We ran SevenNet-l3i5 (machine-learned potential) on PdCu₃N (Pm3̄m) (+3% biaxial strain parallel to (110)) and found that its elastic strain energy is 12.84 meV per atom and its mean in-plane stress (negative in compression) is 5.928 GPa.

We ran DFT-r2SCAN on Cr2SeTe (Amm2) and found that its net magnetic moment μ is 0.0 μB/atom.

When BaCuSF (P4/nmm) is calculated with WC (remark: without LO-TO splitting), the highest phonon wavenumber at q = 0 (without LO–TO splitting) is 311 cm⁻¹.

When Ru₂CaSrO₆ (Imm2) is calculated with DFT-PBEsol, the net magnetic moment μ is 0.4 μB/atom.

We ran DFT (LDA) on PtFeB (Ima2) (with the lattice vectors of FeNiB) and found that its density of electronic states g(E) within roughly 0.2 eV on either side of the Fermi level is 0.778 states/eV per atom, its spin polarization around the Fermi energy is -34.70 % and its maximum atom-resolved spin moment is 1.294 Bohr magnetons.

When Mg₄AsCl₅ (P6̄2m) is calculated with SevenNet-l3i5 (machine-learned potential), the cell volume per atom is 26 Å3/atom.

When ordered Mg₀.₇₅Zn₀.₂₅O (R3̄m) is calculated with DFT-PBEsol, the elastic stiffness c33 is 333.2 GPa and the elastic stiffness c44 is 86.94 GPa.

We ran DFT-PBE on a nanosheet of ordered W₀.₅Mo₀.₅Se₂ (isotropic in-plane strain of +1%) and found that its average nearest-neighbour interatomic distance is 2.549 angstrom, its thickness t measured between outermost atomic centres is 3.325 angstrom, its shortest center-to-vertex distance in the Se coordination polyhedron is 2.547 angstrom and its first-shell Se bond distance (max.) is 2.555 angstrom.

We ran DFT-PBEsol on NbVO₄ (Cmmm) (-1% [100] uniaxial strain) and found that its net magnetic moment μ is 0.3 μB/atom.

When a nanosheet of PtSe₂ (uniaxially strained in-plane by -0.5%, normal to a shortest lattice vector) is calculated with GFN1-xTB (tight binding), the calculated min. direct gap is 1.224 eV.

We ran DFT-PBEsol on hexagonal-diamond Ge (P6₃/mmc) and found that its length of lattice vector a is 4.007 angstrom, its c-axis lattice parameter is 6.601 angstrom, its density ρ is 5.255 g/cc, its average nearest-neighbour interatomic distance is 2.458 angstrom, its shortest center-to-vertex distance in the Ge coordination polyhedron is 2.458 angstrom and its first-shell Ge bond distance (max.) is 2.472 angstrom. As measured, Ge (P63/mmc) has a = 3.986, c = 6.577 Å (nanostructure, synchrotron X-ray diffraction). As measured, Ge (cubic, Fd-3m) has a density of 5.323 g/cm³ (298 K).

We ran MACE-MPA-0 (machine-learned potential) on HfWO5 (Pmn21) (+2% biaxial strain in the (100) plane, other dimensions held) and found that its elastic strain energy is 13.79 meV per atom and its mean in-plane stress (negative in compression) is 6.972 GPa.

When InGaAlN3 (P63mc) is calculated with DFT-HSE06, the calculated min. direct gap is 2.101 eV.

We ran DFT-PBEsol on ordered Cs₀.₅Na₁.₅S (C2/m) (with the lattice vectors of CsAg₃S₂) (remark: without LO-TO splitting) and found that its highest phonon wavenumber at q = 0 (without LO–TO splitting) is 319 cm⁻¹.

We ran DFT-r2SCAN on AlCu (Pm3̄m) and found that its density of electronic states g(E) within roughly 0.2 eV on either side of the Fermi level is 0.289 states/eV per atom and its mean magnitude of the group velocity on the Fermi surface is 9.040 10⁵ m/s.

When AlTi (P6̄m2) (-2% biaxial strain parallel to (0001)) is calculated with DFT-PBEsol, the density of electronic states g(E) within roughly 0.2 eV on either side of the Fermi level is 1.098 states/eV per atom, the mean magnitude of the group velocity on the Fermi surface is 3.182 10⁵ m/s, the elastic strain energy is 9.211 meV per atom and the mean in-plane stress (negative in compression) is -4.759 GPa.

We ran PBE+D3(BJ) on InN and found that its elastic stiffness c44 is 45.94 GPa, its Poisson's ratio (Voigt–Reuss–Hill average) is 0.321, its Vickers hardness predicted by an empirical model is 7.876 GPa, its polycrystalline longitudinal elastic wave velocity vl is 5.394 km/s, its vt (polycrystal) is 2.772 km/s and its ΘD (elastic) is 368.7 K. When it is measured, the nanoindentation hardness is 8.8 GPa (295 K, nanoindentation on the basal faces) and the Debye temperature is 660 K (298 K). When InN (P63mc) is measured, the C44 is 55 GPa (film, grazing-incidence inelastic x-ray scattering).

We ran RPBE on ilmenite-type MnCoO₃ (remark: not the ground state) and found that its net magnetic moment μ is 1.2 μB/atom. In the lab, MnCoO3 (R-3) shows a saturation moment per atom of 0.144 μB (ilmenite, extrapolated to 0 K and infinite field).

When ordered PtS₀.₅Se₁.₅ (C2/m) is calculated with PBE+D3(BJ), the cell volume per atom is 19 Å3/atom.

When VZrHf₂O₈ (Cmmm) (-3.6% (001) biaxial strain, out-of-plane dimension fixed) is calculated with DFT-r2SCAN (remark: doubtful), the elastic strain energy is 53.86 meV per atom.

We ran DFT (LDA) on InF₃ (Pm3̄m) (-3.6% biaxial strain parallel to (001)) (remark: doubtful) and found that its directionally averaged hole effective mass (harmonic mean) is 0.855 m_0.

When NiRhCo₂P₂ (P6̄2m) is calculated with DFT-r2SCAN (remark: doubtful), the density of electronic states g(E) within roughly 0.4 eV on either side of the Fermi level is 0.600 states/eV per atom and the spin polarization around the Fermi energy is -60.59 %.

We ran DFT-PBE on Fe₃Pd (C2/m) (remark: not the ground state) and found that its density ρ is 9.110 g/cc, its average nearest-neighbour interatomic distance is 2.466 angstrom, its length of lattice vector a is 4.652 angstrom, its b is 2.570 angstrom, its c-axis lattice parameter is 8.431 angstrom and its cell angle beta (conventional cell) is 97.76 °.

When calcite CaCO3 (R-3c) is calculated with PBE0@PBE, the calculated VBM–CBM gap is 7.9 eV.

When a nanosheet of ZrCl (isotropic in-plane strain of +1.6%) is calculated with DFT (LDA), the E_vac − EF is 4.0 eV.

We ran DFT-PBE on YGa3Te4 (I422) and found that its cell volume per atom is 27 Å3/atom.

We ran MACE-MPA-0 (machine-learned potential) on Ge₅Si₇ (Cm) (-1% biaxial strain parallel to (001)) and found that its elastic strain energy is 1.746 meV per atom and its mean in-plane stress (negative in compression) is -1.306 GPa.

When GaScIn₂O₆ (P6̄m2) is calculated with DFT-HSE06, the calculated min. direct gap is 3.673 eV.

When BiTl (Pm3̄m) is calculated with DFT-PBEsol, the length of lattice vector a is 3.891 angstrom, the density ρ is 11.65 g/cc, the average nearest-neighbour interatomic distance is 3.369 angstrom and the d_min(Bi–any atom) is 3.369 angstrom. Experiment gives BiTl (Pm-3m) a = 3.98 Å (CsCl type).

We ran PET-OMat-S (machine-learned potential) on Ni₂B (I4/mcm) and found that its cell volume per atom is 9 Å3/atom. In experiments on it, the volume is 8.82 Å³/atom (diffraction).

We ran DFT-PBE on GaLaO₃ (Imma) and found that its density ρ is 6.986 g/cc, its average nearest-neighbour interatomic distance is 2.082 angstrom, its length of lattice vector a is 5.543 angstrom, its b is 7.863 angstrom, its c-axis lattice parameter is 5.598 angstrom and its d_min(Ga–any atom) is 2.002 angstrom. Experiment gives GaLaO3 (perovskite, Pnma) a density of 7.208 g/cm³ (from unit-cell volume).

We ran LAK on VHfO₄ (P2₁/c) and found that its maximum atom-resolved spin moment is 1.024 Bohr magnetons.